Computed values

With r2SCAN+D3(BJ), we obtain for TiVPtSe6 [Cm] a volume per atom of 21.4 Å³/atom.
Calculations on trigonal Pt2RuO6 [P-31m, no. 162] with rVV10 yield a volume per atom of 12.0 Å³/atom.
With HSE, we obtain for Sr4MgZnSbAs3 [Cm] a volume per atom of 29.4 Å³/atom.
With PET-OMAD-S (machine-learned potential), we obtain for tetragonal ZnRh2Ir [I-4m2, no. 119] a volume per atom of 13.5 Å³/atom.
With HSE, we obtain for rhombohedral AlCoLa2O6 [R-3, no. 148] a volume per atom of 10.8 Å³/atom.
Calculations on tetragonal NbTe4 (niobium tetratelluride) [P4/mcc, no. 124] with HSE yield a volume per atom of 29.4 Å³/atom. Experimentally, it has a volume of 28.88 Å³/atom (diffraction).
With Stillinger-Weber (force field), we obtain for trigonal Zn2CdSTe2 [P3m1, no. 156] a volume per atom of 27.2 Å³/atom.
With PET-OMAD-S (machine-learned potential), we obtain for Sc2Hf2BiAs [Imma] a volume per atom of 21.4 Å³/atom.
With HSE, we obtain for rhombohedral MoCr3Nb2 [R-3m, no. 166] a volume per atom of 14.4 Å³/atom.
Calculations on Heusler AlCo2Nb with GGA-PBEsol yield a volume per atom of 12.8 Å³/atom.
Calculations on tetragonal MoKPO5Cl [P4/nmm, no. 129] with PET-OMat-S (machine-learned potential) yield a volume per atom of 17.7 Å³/atom.
With PET-OMat-S (machine-learned potential), we obtain for monoclinic BaGe3TeSe3 [Cm, no. 8] a volume per atom of 29.3 Å³/atom.
With GGA-PBEsol, we obtain for CuAgCr2Sn2Se8 [Imm2] a volume per atom of 22.3 Å³/atom.
Calculations on rock-salt neptunium antimonide with SevenNet-0 (machine-learned potential) yield a volume per atom of 30.1 Å³/atom. Measurements on it find a volume of 30.58 Å³/atom (diffraction).
Calculations on tetragonal Mn5B2Ga [I4/mcm, no. 140] with r²SCAN yield a volume per atom of 10.8 Å³/atom.
With EAM (force field), we obtain for tetragonal AlCo4Ti5 [P4/mmm, no. 123] (remark: doubtful: it relaxed to a cell whose proportions differ from the given one's by over 8%) a volume per atom of 14.8 Å³/atom.
Calculations on monoclinic ZrAg2Sr2S5 [C2/m, no. 12] with r²SCAN yield a volume per atom of 22.6 Å³/atom.
With EAM (force field), we obtain for orthorhombic Al3MoTi2 [Cmmm, no. 65] a volume per atom of 17.5 Å³/atom.
Calculations on LiAg5I6 [P31m] with GGA-PBEsol yield a volume per atom of 33.2 Å³/atom.
With HSE, we obtain for orthorhombic Y2SSe2 [Immm, no. 71] a volume per atom of 27.8 Å³/atom.
With SevenNet-0+D3(BJ) (machine-learned potential), we obtain for rhombohedral Al2Ga2NP3 [R3m, no. 160] a volume per atom of 17.3 Å³/atom.
Calculations on AuAsS [Pca21] with rev-vdW-DF2 yield a volume per atom of 22.1 Å³/atom.
With GGA-PBEsol, we obtain for tetragonal Ga2GeTe [I-42d, no. 122] a volume per atom of 26.5 Å³/atom.
With r²SCAN, we obtain for hexagonal MgS (magnesium sulphide) [P63mc, no. 186] a volume per atom of 22.6 Å³/atom. Experiment gives MgS (Fm-3m) a volume of 17.61 Å³/atom (diffraction).